With PET-OMAD-S (machine-learned potential), we obtain for MoHfTiC<sub>3</sub> (Imm2) a G<sub>H</sub> of 150.3 GPa, a Hill Young's modulus E<sub>H</sub> of 377.9 GPa, a ν<sub>H</sub> of 0.257, a polycrystalline longitudinal elastic wave velocity v<sub>l</sub> of 7.047 km/s, a transverse wave speed c<sub>T</sub> in a polycrystalline solid of 4.028 km/s and a Debye characteristic temperature from elastic data of 604.6 K.

With DFT-r2SCAN, we obtain for LaFrS<sub>2</sub> (P6<sub>3</sub>/mmc) (at the lattice parameters of FrLuS<sub>2</sub>) a lowest optical phonon frequency at Γ (imaginary shown as negative) of 44.36 1/cm, an average high-frequency dielectric constant of 5.106, a polarization-averaged long-wavelength refractive index of 2.260 and a birefringence (n<sub>e</sub> − n<sub>o</sub>) of -0.067.

Calculations on AgAuCaSiGe (C222<sub>1</sub>) with DFT (LDA) (remark: doubtful: it includes the strain energy of another functional's geometry) yield a formation enthalpy of -0.5 eV/atom.

With TM, we obtain for InZnAuBa (R3m) (remark: doubtful: it includes the strain energy of another functional's geometry) a formation enthalpy of -0.3 eV/atom.

With mBEEF, we obtain for ordered Cs<sub>0.5</sub>Rb<sub>0.5</sub>H (R3m) a mean atomic volume of 32 Å³/atom.

With TM, we obtain for AlCu<sub>2</sub>W (P4/mmm) a mean atomic volume of 13 Å³/atom.

Experimentally, unstrained KZn2BO3Cl2 (R32) has an optical gap of 6.39 eV (UV absorption). With r2SCAN+D4, we obtain for KZn2BO3Cl2 (R32) (+1.5% biaxial strain in the (0001) plane, other dimensions held) a calculated energy gap of 4.3 eV.

Calculations on In4Al3P6Sb (Cm) (+1.5% shear strain between [001] and [010]) with DD-RSH-CAM yield a calculated direct band gap of 1.785 eV.

Calculations on FeSi-type AlPt with CHGNet 0.3.0 (machine-learned potential) (remark: without LO-TO splitting) yield a highest-frequency Γ mode without LO–TO splitting of 282 1/cm.

With PET-OMAD-S (machine-learned potential), we obtain for La<sub>4</sub>O (Pm-3m) (remark: without LO-TO splitting) a highest-frequency Γ mode without LO–TO splitting of 265 1/cm.

Calculations on MoNbVP<sub>3</sub> (R3) with DFT (LDA) yield a density of states within about 0.2 eV of the Fermi energy of 0.482 states/eV per atom.

With AM05, we obtain for TlBr<sub>2</sub>I (P6<sub>3</sub>/mmc) a formation enthalpy of -0.5 eV/atom.

With DFT-HSE06, we obtain for RhRu<sub>2</sub>YB<sub>2</sub> (Cmmm) a calculated energy gap of 0.0 eV.

With HSE03, we obtain for RuCuAg<sub>2</sub> (P4mm) (remark: without LO-TO splitting) a highest-frequency Γ mode without LO–TO splitting of 211 1/cm.

With DFT-HSE06, we obtain for AgMnSe2 (I-42d) (remark: not the ground state) a net magnetization of 0.2 μ_B/atom.

With PET-OMAD-S (machine-learned potential), we obtain for Mo<sub>6</sub>NbW (Amm2) a bulk modulus of 251 GPa.